Crystal, Space group, System, experiment, Theory, Remark, Result
Ag2GaVTe4, I-4, -, -, SevenNet-0 (machine-learned potential), -, volume per atom 31.3 Å³ per atom
monoclinic Ge2O6Ti, "C2, no. 5", -1.5% uniaxial strain parallel to [001], -, DFT-PBEsol, -, d_max from Ge to its first coordination shell 1.761 Å; ⟨ε_⊥⟩ 0.344 %
orthorhombic CoGe3Pd2Ti3, "Amm2, no. 38", -, -, optB88-vdW, doubtful: it includes the strain energy of another functional's geometry, ΔE_f -0.63 eV/atom
rhombohedral MgO2Zn, "R-3m, no. 166", -, -, PBE+D3(BJ), doubtful: it includes the strain energy of another functional's geometry, ΔE_f -2.03 eV/atom
monoclinic FeLi2MnO4, "C2/c, no. 15", -, -, PBE+U, -, ΔE_f -2.06 eV/atom
rhombohedral FeMg3S8, "R-3, no. 148", -, -, DFT-r2SCAN, -, calculated direct band gap 1.457 eV
trigonal S4Se2Sn3, "P3m1, no. 156", biaxially strained by +2.4% in the (0001) plane, -, PBE+D3(BJ), -, E_strain 10.26 meV/atom; ⟨σ_∥⟩ (tension positive) 2.905 GPa
tetragonal BaF4Sr, "P4/mmm, no. 123", -, -, PET-MAD-S 1.6 (machine-learned potential), -, volume per atom 17.9 Å³ per atom
orthorhombic PbSiZr2, "Pmn21, no. 31", "uniaxial strain ∥ [010]: -3%, transverse dimensions constant", -, DFT-PBEsol, -, avg. NN distance r_NN 2.725 Å; smallest first-neighbour distance of silicon 2.688 Å; d_max from Si to its first coordination shell 2.803 Å
MoVP2I2, P-6m2, at 1 GPa, -, rev-vdW-DF2, -, a 3.628 Å; unit-cell edge length c 12.17 Å; calculated density 5.538 g/cm³; avg. NN distance r_NN 2.544 Å; smallest first-neighbour distance of phosphorus 2.243 Å; d_max from P to its first coordination shell 2.376 Å
trigonal Si3Sn, "P3m1, no. 156", +3.6% uniaxial strain parallel to [1-100], -, PET-MAD-S 1.6 (machine-learned potential), -, volume per atom 24.0 Å³ per atom
tetragonal AlNbO6Pb2, "P4/mmm, no. 123", biaxially strained by +1% in the (001) plane, -, mBJ, -, calculated bandgap 1.32 eV
rhombohedral Cs2LiO6Os2, "R-3, no. 148", -, -, SevenNet-l3i5 (machine-learned potential), doubtful: it relaxed to a cell whose proportions differ from the given one's by over 8%, elastic stiffness coefficient c11 13.13 GPa; elastic stiffness coefficient c12 14.60 GPa; elastic stiffness coefficient c13 0.17 GPa; elastic stiffness coefficient c33 0.40 GPa; elastic stiffness coefficient c44 -0.14 GPa
cubic CoRh, "Pm-3m, no. 221", -, -, DFT-PBE, -, magnetic moment 1.59 μ_B/atom
hexagonal S2W, "P63/mmc, no. 194", biaxially strained by +1.2% in the (0001) plane, unstrained S2W (P63/mmc): volume 17.68 Å³/atom (diffraction), GFN1-xTB (tight binding), -, volume per atom 17.4 Å³ per atom
CaCO3, Ama2, at 10 GPa, -, HSE06@PBE, -, calculated direct band gap 7.122 eV